fluorite-type SnO2 (space group Fm-3m) | HSE06 hybrid DFT | calculated band gap: 1.61 eV; vs experiment: SnO2 (rutile, P42/mnm): band gap 3.7 eV (0 K)
Cu2GaAlO4 (space group Pnnm, No. 58), -4.5% biaxial (001) strain at constant perpendicular cell length | HSEsol | calculated band gap: 3.64 eV; vs experiment: unstrained CuAl0.5Ga0.5O2 (alloy, R-3m): band gap 2.84 eV (optical absorption)